DFT results

## SrMgPd6 (space group P4/mmm)
HSE06 results
remark: doubtful: it includes the strain energy of another functional's geometry
heat of formation: -0.5 eV/atom

## Mg4SSe3 (space group Pm-3m), -1.5% uniaxial strain along [001]
r2SCAN results
average volume per atom: 20 Å³/atom

## Pd3Pt3GeSi2 (space group P-6)
r2SCAN results
electrical resistivity at 300 K: 23 uOhm cm

## Sr2N2H (space group C2/c)
HSE06 results
calculated bandgap: 0.0 eV

## PtAu2Cu (space group Cmmm)
HISS results
average volume per atom: 16 Å³/atom

## Cs2Rb2OIBr (space group I4mm)
optB88-vdW results
calculated bandgap: 0.9 eV

## Ti4AuSiN2 (space group P-6m2)
PBEsol results
D(E) averaged from about 0.2 eV below to about 0.2 eV above E_F: 0.438 states/eV per atom
Voigt–Reuss–Hill shear modulus: 94.19 GPa
VRH Young's modulus: 243.4 GPa
elastic stiffness c11: 298.2 GPa
elastic stiffness c12: 125.9 GPa
elastic stiffness c13: 143.8 GPa

## Hf3SiO8 (space group Immm)
HSE06+BSE results
E_b^exc of the direct-exciton ground state: 0.557 eV
589 nm refractive index with excitonic contributions included: 2.083

## Mg2GeO4 (space group Fd-3m), +1.5% uniaxial strain along [001]
GW (G₀W₀@HSE06) results
calculated bandgap: 6.6 eV
experiment: Mg2GeO4 (spinel, Fd-3m): optical gap 5.1 eV (film, spectroscopic ellipsometry)

## HfIn3N4 (space group Pm-3m), +1.6% biaxial strain parallel to (110)
r2SCAN results
remark: without LO-TO splitting
top zone-centre optical mode: 483 1/cm

## Hf2ZnC (space group P63/mmc)
PBEsol results
average volume per atom: 16 Å³/atom

## Zn3NF3 (space group Pm-3m)
r2SCAN results
heat of formation: -1.7 eV/atom

## 1T-SiTe2
optB88-vdW results
D(E) averaged from about 0.2 eV below to about 0.2 eV above E_F: 0.482 states/eV per atom
mean magnitude of the group velocity on the Fermi surface: 4.680 10⁵ m/s

## AgNCO (space group P21/m), -4.5% [100] uniaxial strain
r²SCAN+D3(BJ) results
softest optical mode frequency at q = 0 (negative if unstable): 31.16 1/cm

## GeO2 (space group Ima2)
CAM-B3LYP results
calculated E_g^dir: 9.040 eV
experiment: GeO2 (rutile, P42/mnm): band gap 4.6 eV (single crystal, spectroscopic ellipsometry)

## HfCuNiAl (space group P63mc)
HSE06 results
calculated bandgap: 0.0 eV

## AlB2-type ScZn2
rSCAN results
D(E) averaged from about 0.2 eV below to about 0.2 eV above E_F: 0.592 states/eV per atom
mean magnitude of the group velocity on the Fermi surface: 5.292 10⁵ m/s

## In2PbF4 (space group I4/mmm)
LDA results
hole conductivity effective mass (directional harmonic mean): 1.766 m_e
Voigt–Reuss–Hill shear modulus: 18.68 GPa
VRH Young's modulus: 48.60 GPa
elastic stiffness c11: 63.52 GPa
elastic stiffness c12: 41.42 GPa

## Lu3HfPd4 (space group Cm), +0.8% [001] uniaxial strain
PET-OMat-S (machine-learned potential) results
average volume per atom: 20 Å³/atom

## NiCu4 (space group I4/m), -1.2% biaxial strain parallel to (001)
r²SCAN+rVV10 results
average volume per atom: 11 Å³/atom

## In7NP6 (space group I-4m2)
PBEsol results
elastic stiffness c33: 96.31 GPa
elastic stiffness c44: 42.79 GPa
Hill-averaged Poisson ratio: 0.303
empirical-model Hv: 4.991 GPa
v_L (polycrystal): 4.823 km s⁻¹
aggregate shear-wave velocity V_S: 2.566 km s⁻¹

## Cd2Mn2SeTe3 (space group P3m1)
r²SCAN+rVV10 results
remark: not the ground state
hole conductivity effective mass (directional harmonic mean): 0.283 m_e
largest local spin magnetic moment μ_spin: 4.567 μ_B

## SrPtGa3 (space group I4mm), P = 5 GPa
HSE06 results
calculated bandgap: 0.0 eV

## ordered NaBr0.75I0.25 (space group Pm-3m)
SG4 results
heat of formation: -1.5 eV/atom